Calculated properties

We ran PBE on RuGe [Pm-3m] and found that its lattice constant a is 3.036 Å, its density is 10.30 g/cm³ and its mean distance to the nearest neighbour is 2.629 Å.

We ran PBE+D3(BJ) on AlBNP [P-6m2] (+1.5% shear strain between [1-100] and [11-20]) and found that its energy relative to the unstrained cell is 1.376 meV/atom and its shear stress is 2.100 GPa.

We ran PBEsol on V2Ta3Hf2C7 [R3m] (+2.4% (0001) biaxial strain) and found that its density of states within about 0.4 eV of the Fermi level is 0.342 states/eV per atom, its energy relative to the unstrained cell is 21.58 meV/atom and its mean in-plane stress, positive in tension is 13.25 GPa.

We ran PBE on AlGaO3 [R-3c] (remark: without LO-TO splitting) and found that its highest zone-center phonon frequency is 691 cm-1.

We ran r2SCAN on AlIn3Sc2N6 [Fmmm] (Fmmm ordering, 50% unlike pairs) and found that its formation energy is -0.84 eV/atom.

When Ba2NiWO6 [Fm-3m] is calculated with PBE0, the net magnetic moment is 0.20 μB/atom.

When ZnTe (-0.5% (001) biaxial strain) is calculated with PBE, the energy relative to the unstrained cell is 0.500 meV/atom and the mean in-plane stress, positive in tension is -0.295 GPa.

When NbTaC [P-3m1] (-0.75% (11-20) biaxial strain) is calculated with optB86b-vdW, the energy relative to the unstrained cell is 2.163 meV/atom and the mean in-plane stress, positive in tension is -3.489 GPa.

When TiRuIrAl [P4mm] (+3.6% biaxial strain in the (110) plane, other dimensions held) is calculated with PBEsol, the mean distance to the nearest neighbour is 2.629 Å, the shortest distance from Ti to its first shell of neighbours is 2.606 Å and the longest distance from Ti to its first shell of neighbours is 3.185 Å.

When ZnHgMgTe3 [P3m1] is calculated with PBE, the mean electron effective mass is 0.05 m_e.

We ran r2SCAN on SnCd7 [P4/mmm] and found that its volume is 22.5 Å³/atom.

We ran PBEsol on InTiCN [R3m] (remark: doubtful: it includes the strain energy of another functional's geometry) and found that its formation energy is -0.25 eV/atom.

When AlGaP2 [P-4m2] (in the InAlP2 lattice) is calculated with MS2, the mean electron effective mass is 0.20 m_e.

We ran GFN1-xTB (tight binding) on Al6PAs5 [P3m1] and found that its volume is 21.6 Å³/atom.

We ran rigid-ion Morse (force field) on ZnMgO2 [P-4m2] (+2% equibiaxial strain in (001), other strain components zero) and found that its energy relative to the unstrained cell is 7.864 meV/atom and its mean in-plane stress, positive in tension is 5.059 GPa.

We ran LDA on Ba2ZrTiO6 [P4mm] (+1% uniaxial strain along [100]) (remark: without LO-TO splitting) and found that its highest zone-center phonon frequency is 765 cm-1.

When GaAl2PAs2 [I-4m2] (+1% biaxial strain in the (001) plane) is calculated with PET-OMAD-S (machine-learned potential), the energy relative to the unstrained cell is 1.390 meV/atom and the mean in-plane stress, positive in tension is 1.011 GPa.

We ran rev-vdW-DF2 on GaInSe2 [P4/ncc] and found that its formation energy is -0.51 eV/atom.

When a 2D slab of GeBiSbTe4 is calculated with PBE, the electron affinity is 4.17 eV.

When WMoO6 [Pmm2] (+2.4% biaxial strain in the (001) plane, other dimensions held) is calculated with PBE (remark: doubtful), the energy relative to the unstrained cell is 23.17 meV/atom.

When a 2D slab of Bi2SnTe4 (in the GeBi2Te4 lattice) is calculated with PET-MAD-S 1.6 (machine-learned potential), the lowest optical phonon at the zone centre (negative if imaginary) is 25.87 cm⁻¹.

We ran rVV10 on Ti3WTe8 [P-6m2] and found that its formation energy is -0.39 eV/atom.

When pretulite (ScPO4) is calculated with PBE, the calculated band gap is 4.52 eV. As measured, it has a band gap of 7.2 eV.

When Mn2As [P4/nmm] (uniaxially strained by +2.4% along [110], zero transverse strain) is calculated with LDA, the density of states within about 0.2 eV of the Fermi level is 0.541 states/eV per atom, the spin polarisation near the Fermi level is -50.63 % and the largest spin moment on one atom is 3.191 μB. As measured, unstrained Mn2As (Cu2Sb (C38) type, P4/nmm) has an ordered moment of 3.5 μB (for Mn, 298 K, B site, neutron diffraction).

When MnTiBa2O6 [P4/mmm] is calculated with PBEsol (remark: not the ground state; doubtful), the density of states within about 0.2 eV of the Fermi level is 0.168 states/eV per atom and the spin polarisation near the Fermi level is 97.96 %.

We ran r2SCAN on Sn8AuAg [C222] and found that its formation energy is 0.09 eV/atom.

When RuPdSi2 [P21] is calculated with SevenNet-l3i5 (machine-learned potential) (remark: without LO-TO splitting), the highest zone-center phonon frequency is 339 cm-1.

We ran SevenNet-0 (machine-learned potential) on HfAl2CaO6 [Pmma] (Pmma ordering, 67% unlike pairs) and found that its volume is 10.1 Å³/atom.

When TaTi2Hf2N5 [R3m] is calculated with SevenNet-0 (machine-learned potential) (remark: without LO-TO splitting), the highest zone-center phonon frequency is 560 cm-1.

When AgLaTiO4 [I4mm] is calculated with SevenNet-l3i5 (machine-learned potential), the lowest optical phonon at the zone centre (negative if imaginary) is 50.74 cm⁻¹.

We ran HSE06 on a 2D slab of VHfS4 (uniaxial strain εyy = -1.6%, y in-plane and ⊥ shortest lattice vector) and found that its largest spin moment on one atom is 1.148 μB.

We ran PBE0 on SnTiPbBaO6 [P4_2/mmc] and found that its calculated band gap is 4.76 eV.